DFT results

[r²SCAN+rVV10] cubic GaCo2Fe (Fm-3m), Cd_Fe, sublattice concentration 1/8: DOS within ~0.4 eV of EF = 0.531 states/eV per atom, spin polarization around the Fermi energy = -30.18 %, total magnetization of the cell = 38.11 Bohr magnetons, maximum atom-resolved spin moment = 2.982 Bohr magnetons
[MACE-MPA-0 (machine-learned potential)] fluorite-type CoSi2 (Fm-3m), Rh_Si, sublattice concentration 1/16: substitutional energy = 0.71 eV
[MACE-MPA-0 (machine-learned potential)] monoclinic V5S8 (C2/m), Hf_V (site 1 of 3), sublattice concentration 1/10: substitutional energy = -1.35 eV
[rev-vdW-DF2] orthorhombic SnAg2Te3 (Fdd2): calculated widest band gap in the vicinity of the Fermi level = 0.511 eV, calculated energy gap between occupied and unoccupied states = 0.055 eV [experiment: SnAg2Te3 (phase not stated): band gap 0.08 eV (electrical)]
[DFT-HSE06] hexagonal Ca5Sb3 (P6_3/mcm), Pb_Sb, sublattice concentration 1/12: DOS within ~0.4 eV of EF = 0.199 states/eV per atom
[DFT-PBEsol] trigonal Ir2CaO6 (P-31m), (10-11) surface plane, 6.6 Å slab: magnetic moment = 0.04 μ_B/atom
[DD-r²SCANH] BeAl2SiN4 (I-42m), Ga substituting for Al, 1 in 16: calculated widest band gap in the vicinity of the Fermi level = 5.717 eV, calculated energy gap between occupied and unoccupied states = 5.717 eV
[DFT-r2SCAN] tetragonal AlIr2HfSr (I-4m2), neutral V_Ir, 25-atom cell, μi = μi(pure element): defect formation enthalpy ΔHf = 2.87 eV
[r²SCAN+SOC] tetragonal GaCu2AgS4 (I-42m), Si_Ga, sublattice concentration 1/4: DOS within ~0.4 eV of EF = 0.602 states/eV per atom
[DFT-HSE06] Hf5S8Se2, neutral Hf vacancy (next to 4 S and 2 Se) in a sheet, 30-atom cell (remark: doubtful: the moment doesn't fit the electron count, so bands are partly filled on this k-mesh): calculated widest band gap in the vicinity of the Fermi level = 0.983 eV, calculated energy gap between occupied and unoccupied states = 0.000 eV, total magnetization of the cell = 1 Bohr magnetons, maximum atom-resolved spin moment = 0.386 Bohr magnetons
[SevenNet-l3i5 (machine-learned potential)] cubic AlNiRuMg (F-43m): softest optical mode frequency at q = 0 (negative if unstable) = 177.5 1/cm
[HISS] orthorhombic PbS2 (Pnnm), (1 0 0) surface plane, 10.8 Å slab: VBM depth below vacuum = 5.07 eV
[r²SCAN+rVV10] tetragonal Sn7Rh5 (I4mm): DOS within ~0.4 eV of EF = 0.383 states/eV per atom
[DD-RSH-CAM] α-Al2O3 (R-3c), Mn_Al, sublattice concentration 1/16 (remark: doubtful): calculated widest band gap in the vicinity of the Fermi level = 6.259 eV [experiment: undoped Al2O3 (R-3c): band gap 8.8 eV]
[r²SCAN+SOC] Nb3V2C2N3 (P3m1), Mo substituting for Nb (site 1 of 3), 1 in 12: DOS within ~0.4 eV of EF = 0.478 states/eV per atom
[HISS] CaPb2Te3, (010) film, about 10 Å thick, with Ba for the outermost Ca: calculated E_gap = 1.60 eV
[DFT-PBEsol] tetragonal PtRh3Y4 (P4/mmm), neutral V_Rh (site 2 of 3), 32 atoms per supercell: DOS within ~0.4 eV of EF = 0.515 states/eV per atom
[DFT-r2SCAN] rock-salt PbTe, neutral V_Te, 32 atoms per supercell: average outward movement of the atoms coordinating the defect site = -0.151 Å, greatest distance moved by any host atom = 0.570 Å
[DFT-r2SCAN] rock-salt SrSe: cell volume per atom = 30.9 Å³/atom [experiment: volume 30.23 Å³/atom (diffraction)]
[PET-OMAD-S (machine-learned potential)] tetragonal AlTa4Ge (I422) (remark: without LO-TO splitting): maximum zone-center phonon frequency (no LO-TO splitting) = 416 1/cm
[DFT-r2SCAN] monoclinic Zn2HgMgSe3S (Cm): B0 = 58 GPa
[DFT-PBEsol] tetragonal Hf2CN (P4/nmm), (1 1 0) surface plane, 11.4 Å slab: DOS within ~0.2 eV of EF = 0.190 states/eV per atom
[DFT-PBEsol] Y2ZrO5 (C2/c), neutral Zr vacancy, 32-atom cell (remark: doubtful: the cell, or its vacuum, may be too small for this result): total magnetization of the cell = 2 Bohr magnetons, maximum atom-resolved spin moment = 0.312 Bohr magnetons
[DFT-HSE06] CaMn4Ge6 (I-42m), (001) surface, 8.7 Å film (remark: doubtful: it includes the strain energy of another functional's geometry): surface energy γ = 0.73 J m⁻²